Computed values

* BiOCl [P4/nmm, #129]: HSE06@PBE computed band gap 3.63 eV [experiment: band gap = 3.29 eV (powder, optical absorption edge)]
* Pb<sub>3</sub>CdS<sub>4</sub> [R-3m, #166]: PBE computed band gap 0.64 eV
* Ga<sub>2</sub>AlBN<sub>2</sub>As<sub>2</sub> [Pc, #7], 2 + 2 superlattice: PBE computed band gap 0.00 eV
* ordered CaTe<sub>0.5</sub>Se<sub>0.5</sub> [P4/mmm, #123], 3 + 3 superlattice: PBE computed band gap 1.43 eV
* LaGe<sub>2</sub> [P6/mmm, #191]: r2SCAN computed band gap 0.00 eV [experiment: LaGe2 (ThSi2 type (tI12), I41/amd): band gap = 0 eV (a metal, no gap)]
* ordered Zn<sub>0.5</sub>Cd<sub>0.5</sub>S<sub>0.5</sub>Te<sub>0.25</sub>Se<sub>0.25</sub> [Fmm2, #42], 1 + 1 superlattice: GLLB-SC computed band gap 1.68 eV
* InSe, nanosheet, two layers, turned 180°, Se over Se: PBEsol computed band gap 1.17 eV
* Al<sub>2</sub>PBr [Pmn2<sub>1</sub>, #31]: revTPSS computed band gap 1.46 eV
* ordered PbSe<sub>0.5</sub>S<sub>0.5</sub> [P4/mmm, #123], 1 + 1 superlattice: LDA computed band gap 0.25 eV [experiment: PbSe0.5S0.5 (alloy, Fm-3m): band gap = 0.33 eV (300 K)]
* SnMoNi6 [P21/m], 2 + 2 superlattice: LDA computed band gap 0.00 eV
* Sb<sub>2</sub>Te<sub>3</sub>, nanosheet: HSE06 computed band gap 1.02 eV
* ordered In<sub>0.5</sub>Ga<sub>0.5</sub>Sb [P3m1, #156], 1 + 1 superlattice: WC computed band gap 0.00 eV [experiment: In0.5Ga0.5Sb (alloy, F-43m): band gap = 0.43 eV]